Q: What does GFN1-xTB (tight binding) give for AlGaAs2 [No. 156] (biaxial ε∥ = +1.5%, (0001) plane)?
A: The V/N is 23.3 Å3/atom.

Q: What does DFT (PBEsol) give for PbSi4C5 [No. 82]?
A: The V/N is 11.5 Å3/atom.

Task: estimate the PW91 result for Nb2ZrHfO8 [No. 25].
Answer: V/N 11.1 Å3/atom

Q: What does PET-OMAD-S (machine-learned potential) give for L12 Co3Nb [No. 221] (biaxial ε∥ = -3%, (001) plane)?
A: The V/N is 11.2 Å3/atom.

Q: What does DFT (PBE) give for CuScOTe [No. 25] (biaxial ε∥ = +1%, (001) plane)?
A: The V/N is 18.8 Å3/atom.

Q: What does DFT (r2SCAN) give for Ta6GeSi [No. 200] (biaxial ε∥ = -1%, (001) plane)?
A: The V/N is 16.7 Å3/atom.

Task: estimate the PBE+U result for cubic perovskite KNiF3 [Pm-3m].
Answer: V/N 13.3 Å3/atom

Q: What does DFT (LDA) give for cubic barium titanium oxide?
A: The V/N is 12.3 Å3/atom.
In experiments on BaTiO3 (Pm-3m), the volume is 12.87 Å³/atom (diffraction).

Task: estimate the Stillinger-Weber (force field) result for Hg4S3Se [Pm].
Answer: V/N 25.8 Å3/atom

Task: estimate the PET-OMAD-S (machine-learned potential) result for Ge3Si3N8 [Imm2].
Answer: V/N 9.1 Å3/atom

Task: estimate the PET-OMAD-S (machine-learned potential) result for Sb4S3Te3 [C2/m].
Answer: V/N 27.9 Å3/atom

Task: estimate the DFT (PBE) result for Hf3Ge3N8 [No. 146].
Answer: V/N 13.6 Å3/atom

Q: What does DFT (r2SCAN) give for Sn2HfBa3O9 [No. 123]?
A: The V/N is 14.2 Å3/atom.

Q: What does PET-OMAD-S (machine-learned potential) give for NiAs-type TiTe [P63/mmc]?
A: The V/N is 20.5 Å3/atom.
When TiTe (P63/mmc) is measured, the volume is 20.34 Å³/atom (diffraction).

Task: estimate the DFT (LDA) result for LiTaO3 [Cmcm].
Answer: V/N 13.5 Å3/atom
In experiments on LiTaO3 (R3c), the volume is 10.56 Å³/atom (diffraction).

Task: estimate the PET-OMat-S (machine-learned potential) result for AlInPAs [No. 160].
Answer: V/N 24.9 Å3/atom

Task: estimate the PET-OMat-S (machine-learned potential) result for WO2Cl [P4/mmm] (+0.8% biaxial strain in the (001) plane).
Answer: V/N 19.1 Å3/atom

Task: estimate the DFT (PBE) result for AlInNAs [No. 156].
Answer: V/N 19.4 Å3/atom

Q: What does PBE+U give for FeAgCs2F6 [No. 164]?
A: The V/N is 18.9 Å3/atom.

Task: estimate the DFT (PBE) result for GaInSc2O6 [No. 146] (ordered R3 structure with 54% unlike-atom pairs).
Answer: V/N 11.8 Å3/atom

Task: estimate the GFN1-xTB (tight binding) result for Sn3Ge4Si3 [No. 8] (biaxial ε∥ = -1.6%, (100) plane).
Answer: V/N 25.4 Å3/atom

Task: estimate the DFT (PBE) result for Co3NiSi8 [C2/m].
Answer: V/N 12.9 Å3/atom

Task: estimate the DFT (PBE) result for GaInSc2N4 [No. 25].
Answer: V/N 11.5 Å3/atom

Q: What does r²SCAN+D3(BJ) give for AuHO [No. 39] (biaxial ε∥ = -0.8%, (100) plane)?
A: The V/N is 12.2 Å3/atom.

Q: What does SevenNet-0+D3(BJ) (machine-learned potential) give for LiRb5S6 [No. 38] (remark: doubtful: it relaxed to a cell whose proportions differ from the given one's by over 8%)?
A: The V/N is 30.3 Å3/atom.

Task: estimate the DFT (PBE) result for Hg3NiY10 [No. 194].
Answer: V/N 27.8 Å3/atom

Task: estimate the MACE-MPA-0 (machine-learned potential) result for MgAg2 [Cmcm] (at 12 GPa).
Answer: V/N 16.1 Å3/atom

Task: estimate the PET-OMAD-S+D3(BJ) (machine-learned potential) result for W4S5Se3 [No. 156].
Answer: V/N 17.4 Å3/atom

Task: estimate the rVV10 result for PdPtTi2Si4 [No. 6] (biaxial ε∥ = -2.4%, (100) plane).
Answer: V/N 16.1 Å3/atom

Q: What does MACE-MPA-0+D3(BJ) (machine-learned potential) give for Sn2ZnCdO6 [No. 146] (biaxial ε∥ = +2%, (10-10) plane)?
A: The V/N is 12.7 Å3/atom.

Q: What does PBE+U give for NiSnSbF7 [No. 63]?
A: The V/N is 14.9 Å3/atom.

Q: What does DFT (PBEsol) give for Cd3S2Se [No. 44]?
A: The V/N is 25.8 Å3/atom.